| Crystal | Space group | Case | Functional | Remark | Result | lab value |
|---|---|---|---|---|---|---|
| Pb2FeNbO6 | P4/mmm, no. 123 | - | PBEsol | - | E_form -1.78 eV per atom | - |
| HfC | P63mc, no. 186 | - | PBE | - | lowest zone-center optical phonon frequency (negative if imaginary) 71.11 cm⁻¹ | - |
| Y2ScInN4 | I-4m2, no. 119 | (001) biaxial strain, ε_∥ = +4.5%, ε_⊥ = 0 | PBE | doubtful | average high-frequency dielectric constant 10.43 | - |
| 3R-WS2 | R3m, no. 160 | - | HSEsol | - | theoretical smallest valence-to-conduction band gap at the same k-point 2.481 eV | smallest direct gap 2.06 eV (3R, 77 K, A exciton transition energy, exciton binding not added) |
| Sc5Al3N8 | P2/m, no. 10 | Pm ordered phase, 46% dissimilar pairs | optB88-vdW | - | theoretical band-gap energy 0.57 eV | - |
| PbZnS2 | P3m1, no. 156 | - | PET-OMat-S (machine-learned potential) | - | volume 27.1 A^3/atom | - |
| BaO | P4/nmm, no. 129 | cell parameters taken from PbO | PBEsol | - | electron effective mass m* 0.43 mₑ | unstrained BaO (phase not stated): electron mass 0.86 m_e (500 to 700 K, polaron, Hall mobility) |
| PbZrO3 | P4mm, no. 99 | (100) biaxial strain, ε_∥ = +3.6%, ε_⊥ = 0 | r²SCAN | - | electron effective mass m* 0.37 mₑ | - |
| Mg4Zn3O7 | R-3m, no. 166 | R-3m ordered phase, 14% dissimilar pairs | rigid-ion Morse (force field) | - | volume 9.3 A^3/atom | - |
| Ba2ZrTiO6 | P4/mmm | - | PET-OMat-S+D3(BJ) (machine-learned potential) | - | volume 13.9 A^3/atom | - |
| Ta2W3MoC6 | Cm | - | PBE | - | theoretical band-gap energy 0.00 eV | - |
| Ga4TeSe3 | P-3m1, no. 164 | P-3m1 ordered phase, 17% dissimilar pairs | PET-OMAD-S+D3(BJ) (machine-learned potential) | - | Hill shear modulus 21.56 GPa; Hill-averaged Young's modulus 54.41 GPa; second-order elastic constant C11 88.61 GPa; second-order elastic constant C12 26.69 GPa; second-order elastic constant C13 15.04 GPa; second-order elastic constant C33 60.82 GPa | - |
| Ba3CoNbO7 | Aea2, no. 41 | - | PBE+U | - | net magnetization 0.00 μB/atom | - |
| Ta2Nb3N5 | P-6m2 | -2.25% biaxial strain in the (0001) plane | PET-OMat-S (machine-learned potential) | without LO-TO splitting | highest optical phonon frequency at Γ 658 cm⁻¹ | - |
| NaSb | P4/mmm, no. 123 | - | PBEsol | - | average DOS within approximately ±0.2 eV of the Fermi level 0.304 states/eV per atom; ⟨v_F⟩ 11.77 10⁵ m/s | - |
| Sr2RuSnO6 | C2/m | - | PBEsol | - | shortest Sn nearest-neighbour distance 2.057 Å; distance from tin to the furthest atom in its first coordination sphere 2.065 Å | - |
| YTaO4 | P21, no. 4 | - | MS2 | doubtful: it includes the strain energy of another functional's geometry | E_form -3.36 eV per atom | YTaO4 (M' monoclinic, P2/c): formation enthalpy -2067 kJ/mol (powder, 298 K, oxide melt solution calorimetry with literature oxide enthalpies) |
| W2SSe3 | - | two-dimensional crystal, +2% in-plane uniaxial strain perpendicular to the shortest lattice vector | GFN1-xTB (tight binding) | - | direction-averaged hole mass m_h (harmonic mean) 0.772 mₑ; E_strained − E_unstrained 3.950 meV atom⁻¹; in-plane uniaxial stress (+ tensile, − compressive) 2.010 N/m | - |
| SiC | P63/mmc | - | r²SCAN | - | volume 8.3 A^3/atom | SiC (R3m): volume 10.35 Å³/atom (diffraction) |
| stannite Cu2ZnGeS4 | - | under 4 GPa | PBEsol | - | electron effective mass m* 0.14 mₑ | - |
| BaSrCa2Ti4O12 | I4/mmm, no. 139 | - | PBE0+D3(BJ)-ATM | - | theoretical smallest valence-to-conduction band gap at the same k-point 4.037 eV | - |
| AuIn3 | Pm-3n | - | PBEsol | - | volume 23.0 A^3/atom | - |
| Fe4Ni | I4/mmm, no. 139 | - | PET-OMat-S (machine-learned potential) | - | second-order elastic constant C44 96.76 GPa; Poisson's ratio (Voigt–Reuss–Hill average) 0.329 | - |
| Sn2SiS4 | P21/c | +4.5% uniaxial strain along [010] | rev-vdW-DF2 | - | E_strained − E_unstrained 3.382 meV atom⁻¹; uniaxial stress (tension positive) 1.021 GPa | - |